Calculated properties

When orthorhombic silicon disulfide is calculated with PBE+D3(BJ), the density is 2.161 g/cm³, the mean distance to the nearest neighbour is 2.145 Å, the lattice constant a is 5.386 Å, the lattice constant b is 9.512 Å, the lattice constant c is 5.532 Å and the mean distance from S to its 2 nearest neighbours is 2.145 Å. When it is measured, the density is 2.02 g/cm³ (orthorhombic) and a = 5.564 Å (structure determination, on the paper's own axes).